WHfS4 [P-6m2], on the lattice of WMoS4 | DFT (LDA) | near-Fermi-level density of states (DOS, window half-width ≈ 0.2 eV) 0.206 states/eV per atom
Co2 Hf1 Ru2 Sc2 Ti1 [P4mm] | DFT (LDA) | near-Fermi-level density of states (DOS, window half-width ≈ 0.2 eV) 0.414 states/eV per atom | largest single-site spin moment (m_max) 0.000 μ_B
barium tungsten copper oxide Ba₂WCuO₆ [I4/mmm], +2% (001) biaxial strain | DFT-PBEsol | near-Fermi-level density of states (DOS, window half-width ≈ 0.2 eV) 0.209 states/eV per atom | spin polarization around the Fermi energy -82.88 % | largest single-site spin moment (m_max) 0.615 μ_B | strain energy 1.317 meV per atom | half-trace of the in-plane stress tensor (compression negative) 0.117 GPa
Mn-Sn compound Mn₃Sn [P6₃/mmc] | SCAN+rVV10 | near-Fermi-level density of states (DOS, window half-width ≈ 0.2 eV) 0.764 states/eV per atom | spin polarization around the Fermi energy -3.79 % | largest single-site spin moment (m_max) 1.907 μ_B [measured: ordered moment = 3 μB (for Mn, by neutron diffraction)]
strontium iron sulfide SrFe₂S₆ [P3̄1m] | DFT (LDA) | near-Fermi-level density of states (DOS, window half-width ≈ 0.2 eV) 0.459 states/eV per atom
Nb3AlN [Cmcm] | DFT-PBEsol | near-Fermi-level density of states (DOS, window half-width ≈ 0.2 eV) 0.580 states/eV per atom | Voigt–Reuss–Hill shear modulus 94.64 GPa | modulus of elasticity (Hill average) 246.5 GPa | Poisson's ratio (Hill) 0.302 | longitudinal sound velocity v_l (polycrystalline) 6.733 km/s | speed of sound (shear waves, polycrystal) 3.586 km/s
Sr-Ga-Bi compound SrGaBi₂ [P4/mmm] | DFT-HSE06 | near-Fermi-level density of states (DOS, window half-width ≈ 0.2 eV) 0.285 states/eV per atom | ⟨v_F⟩ 10.27 10⁵ m/s
BaAuSn [P-6m2] | DFT (LDA) | near-Fermi-level density of states (DOS, window half-width ≈ 0.2 eV) 0.468 states/eV per atom | ⟨v_F⟩ 4.924 10⁵ m/s